| Crystal | Space group | System | Functional | Remark | Result | experiment |
|---|---|---|---|---|---|---|
| CuHg(SeO3)2 | P21/c, No. 14 | - | r2SCAN+D3 | - | V/N 14.4 Å³ per atom | volume = 14.51 Å³/atom (293 K, diffraction) |
| antifluorite potassium telluride | - | - | r2SCAN+D4 | - | cell length a 8.152 angstrom | a = 8.15 Å (fluorite, X-ray diffraction) |
| Co2TiSi | Fm-3m | on the r2SCAN structure | RPA | - | energy of cohesion 4.92 eV atom⁻¹ | - |
| HfAu2 | I4/mmm, No. 139 | - | DFT-r2SCAN | - | formation energy -0.60 eV atom⁻¹ | - |
| defect chalcopyrite HgGa2S4 | I-4 | on the r2SCAN structure | HSE06 with spin-orbit coupling | - | calculated bandgap energy 2.63 eV | band gap = 2.84 eV (defect chalcopyrite, 298 K) |
| Li2TiGeO5 | P4/nmm, No. 129 | - | DFT-HSE06 | - | V/N 10.8 Å³ per atom | - |
| beryllium | P63/mmc, No. 194 | - | DFT-PBE | - | V/N 7.9 Å³ per atom | volume = 8.11 Å³/atom (diffraction) |
| B2 TmCd | - | - | r2SCAN+rVV10 | - | elastic stiffness c33 92.1 GPa; elastic stiffness c44 54.0 GPa; elastic stiffness c66 54.0 GPa | - |
| gold monoiodide | P42/ncm, No. 138 | on the r2SCAN+rVV10 structure | RPA | - | energy of cohesion 2.27 eV atom⁻¹ | cohesive energy = 501 kJ/mol (heats of formation) |
| boron carbide | Cm, No. 8 | - | r2SCAN+rVV10 | - | energy of cohesion 6.71 eV atom⁻¹ | B4C (R-3m): cohesive energy = 6.26 eV per atom |
| cubic KTO | - | - | HSEsol | - | T_Debye 633 K | Debye temperature = 311 K (single crystal) |
| rutile ferrous fluoride | - | - | r2SCAN+D3 | D3 may have made this false | cell length a 4.637 angstrom; unit-cell parameter c 3.322 angstrom | a = 4.7 Å (tP6) |